formula	space group	case	experimental value	method	remark	result
triclinic HNaO7P2Zn	P-1, #2	[100] axis strained uniaxially by -1.5%	unstrained HNaO7P2Zn (P-1): volume 10.75 Å³/atom (diffraction)	DFT (PBE)	-	volume 11.3 Å³/atom
ordered In0.5Ga0.5S	-	sheet	-	DFT (PBE)	doubtful	electron affinity 4.70 eV
tetragonal ordered Zr0.25Ti0.75O2	P-4m2, #115	-	-	DFT (PBE)	-	mean electron mass 0.69 m_e
Sr4Gd2Pt6O13	Fmmm	-	-	PBE+U	-	volume 16.1 Å³/atom
orthorhombic calcium fluoride	-	-	-	DFT (LDA)	-	mean electron mass 0.52 m_e
rock-salt GaN	Fm-3m	-	GaN (P63mc): volume 11.52 Å³/atom (diffraction)	rev-vdW-DF2	-	volume 9.8 Å³/atom
monoclinic LiFeP2O7 (lithium iron(III) pyrophosphate)	P21, #4	(001) in-plane biaxial strain of -1.5%	-	DFT (PBEsol)	-	longest distance from O to its first shell of neighbours 1.618 Å; strain normal to the (001) plane 0.821 %
tetragonal ordered Ge0.5Si0.5S2	I-4, #82	[001] axis strained uniaxially by -1.5%	-	DFT (PBE)	-	energy relative to the unstrained cell 0.381 meV/atom; uniaxial stress, positive in tension -0.304 GPa
rhombohedral C7Ta3Ti2V2	R-3m, #166	(11-20) in-plane biaxial strain of +1.5%, no out-of-plane cell relaxation	-	DFT (PBEsol)	-	mean distance to the nearest neighbour 2.162 Å; shortest distance from C to its first shell of neighbours 2.118 Å; longest distance from C to its first shell of neighbours 2.221 Å
tetragonal ordered Hf0.5Ti0.5O2	P-4m2, #115	-	Hf0.5Ti0.5O2 (orthorhombic, Pbcn): optical gap 3.42 eV (film, annealed, indirect allowed transition, XPS Hf:Ti 0.38:0.62, optical absorption)	GW (G₀W₀@LDA)	-	calculated band gap 3.99 eV
hexagonal Li3N (lithium nitride)	P6/mmm, #191	-	band gap 2.2 eV (300 K)	HSE06@PBE	-	calculated band gap 2.08 eV
KSbO3	Pnma	-	-	DFT (PBEsol)	-	energy relative to the R-3 structure 111.7 meV/atom
trigonal ordered ZnS0.5Se0.5	P3m1, #156	(0001) in-plane biaxial strain of +1.6%	-	LAK	-	mean electron mass 0.19 m_e
cubic AuO2 (gold dioxide)	Fm-3m, #225	-	-	DFT (r2SCAN)	-	density of states within about 0.2 eV of the Fermi level 0.801 states/eV per atom; mean Fermi velocity 3.365 10⁵ m/s
tetragonal Co2Fe2Pd3	I4mm, #107	-	-	DFT (PBE)	-	calculated band gap 0.00 eV
trigonal ordered Sn0.5Si0.5C	P3m1, #156	(0001) in-plane biaxial strain of +2.4%, no out-of-plane cell relaxation	-	DFT (PBE)	-	mean electron mass 0.39 m_e